Formula; Space group; System; Functional; Remark; Result; expt.
Zn6SSe2Te3; Pm; neutral Se self-interstitial (Se_{i}), 24-atom cell; LDA; -; "theoretical maximum bandgap in the neighbourhood of the Fermi energy 0.940 eV; theoretical occupied-unoccupied gap 0.940 eV"; -
Ba3FeO4; R-3c; -; GGA-PBEsol; -; "theoretical maximum bandgap in the neighbourhood of the Fermi energy 1.075 eV; theoretical occupied-unoccupied gap 1.075 eV"; -
SrBi2ZrO6; R3; Sb substituting for Bi (SbBi) (site 2 of 2), 1 in 8; HISS; -; "theoretical maximum bandgap in the neighbourhood of the Fermi energy 4.633 eV; theoretical occupied-unoccupied gap 4.633 eV"; -
La2TeH4; R-3m; -; PBE0; -; "theoretical maximum bandgap in the neighbourhood of the Fermi energy 3.207 eV; theoretical occupied-unoccupied gap 3.207 eV"; -
CaF2; Pnma; Ba substituting for Ca (BaCa), 25% Ba; GW (G0W0@r²SCAN); -; "theoretical maximum bandgap in the neighbourhood of the Fermi energy 10.53 eV; theoretical occupied-unoccupied gap 10.53 eV"; undoped CaF2 (Fm-3m): band gap = 11.8 eV
BPSe4; I-4; neutral Se-on-B antisite, 30-atom cell; r²SCAN; doubtful; theoretical maximum bandgap in the neighbourhood of the Fermi energy 0.439 eV; -
VB2F8; C2/m; neutral Li interstitial, 33-atom cell; HSE06+D3(BJ); -; "theoretical maximum bandgap in the neighbourhood of the Fermi energy 1.661 eV; theoretical occupied-unoccupied gap 0.099 eV; total spin magnetic moment of the cell 10 Bohr magnetons; largest on-site spin moment 2.825 Bohr magnetons"; -
MgTe; R-3m; neutral Te vacancy (VTe), 28-atom cell; HSE06+D3(BJ); -; "theoretical maximum bandgap in the neighbourhood of the Fermi energy 2.217 eV; theoretical occupied-unoccupied gap 2.217 eV"; undoped MgTe (F-43m): band gap = 3.67 eV (2 K)
3R beta-CuCNS; R3m; Ge substituting for Cu (GeCu), 1 in 16; r²SCAN+D3(BJ)-ATM; doubtful; theoretical maximum bandgap in the neighbourhood of the Fermi energy 0.892 eV; undoped CuCNS (beta, hexagonal (rhombohedral), R3m): band gap = 3.6 eV (powder, UV-visible absorption)
BaZrO3; Imma; Sc substituting for Zr (ScZr), 1 in 8; OFR2; doubtful: the moment doesn't fit the electron count, so bands are partly filled on this k-mesh; "theoretical maximum bandgap in the neighbourhood of the Fermi energy 3.405 eV; theoretical occupied-unoccupied gap 0.000 eV"; undoped BaZrO3 (Pm-3m): band gap = 4.97 eV (powder, 295 K, diffuse reflectance)
ScIn3N4; R3m; S substituting for N (SN) (site 2 of 4), 1 in 16; MGGAC; -; "theoretical maximum bandgap in the neighbourhood of the Fermi energy 0.778 eV; theoretical occupied-unoccupied gap 0.000 eV"; -
AgCuIn2Te4; I-42m; Cd substituting for Ag, 1 in 4; HSE06; -; "theoretical maximum bandgap in the neighbourhood of the Fermi energy 0.576 eV; theoretical occupied-unoccupied gap 0.000 eV"; -
ferroelectric LiNbO3; -; -; HSE06; -; "theoretical maximum bandgap in the neighbourhood of the Fermi energy 5.033 eV; theoretical occupied-unoccupied gap 5.033 eV"; band gap = 4.19 eV (ultraviolet reflectivity)
K2WO3S; P-1; Sb substituting for S (SbS), 1 in 4; HISS; -; "theoretical maximum bandgap in the neighbourhood of the Fermi energy 1.636 eV; theoretical occupied-unoccupied gap 1.579 eV; total spin magnetic moment of the cell 1 Bohr magnetons; largest on-site spin moment 0.364 Bohr magnetons"; -
1T-HfSe2; P-3m1; Re substituting for Hf (ReHf), 1 in 18; HSE06; -; "theoretical maximum bandgap in the neighbourhood of the Fermi energy 1.079 eV; theoretical occupied-unoccupied gap 1.079 eV; total spin magnetic moment of the cell 3 Bohr magnetons; largest on-site spin moment 2.142 Bohr magnetons"; undoped HfSe2 (P-3m1): band gap = 1.1 eV
AlNbO4; C2/c; -; rev-vdW-DF2; -; "theoretical maximum bandgap in the neighbourhood of the Fermi energy 2.714 eV; theoretical occupied-unoccupied gap 2.714 eV"; -